DFT-r2SCAN run on Ag3Sn2Ge3P6 (space group I-43m), (100) surface finished: work function = 4.64 eV
DFT-r2SCAN run on Mn2Zn5 (space group C2/c) finished: bulk modulus = 91 GPa
DFT-r2SCAN run on Pd3NbTa2 (space group Pmma) finished: bulk modulus = 217 GPa
r²SCAN with the RPA's correction run on Pb2Rh3Ba (space group P6/mmm), neutral missing Rh atom (v_Rh) finished: energy of a vacancy of Rh with the RPA's correction = 0.70 eV
HSE06 with spin-orbit coupling where it matters, over all directions run on perovskite calcium titanium trioxide (space group Pnma) finished: mean electron effective mass = 0.91 electron masses
DFT-r2SCAN run on CuCd2AlS4 (space group Cm), (001) surface finished: surface energy = 0.39 J/m²
G0W0 from r²SCAN run on calcium metagermanate (CaGeO3) (space group Cmcm), atoms: as cut finished: calculated band gap by G0W0 = 5.34 eV
r²SCAN, without spin-orbit coupling, over all directions run on cubic Na3SbSe4 (space group I-43m) finished: mean electron effective mass = 0.62 electron masses
DFT-r2SCAN run on AlB2-type zirconium boride finished: volume = 10.3 Å³ per atom [lab value: volume 10.18 Å³/atom (diffraction)]
DFT-r2SCAN run on Y6FeSb2 (space group P-62m) finished: largest atomic moment = 2.76 μB, magnetisation = 0.03 T, size of the spin polarisation at Fermi level = 4 %, lead of parallel spins over the best other order = 55 meV per magnetic atom
r²SCAN+rVV10 run on Ta2CrB6 (space group P6/mmm) finished: shear modulus = 215 GPa, Young's modulus = 512 GPa
DFT-r2SCAN run on Ta16Sc15SbO64 (space group C2) finished: volume = 11.7 Å³ per atom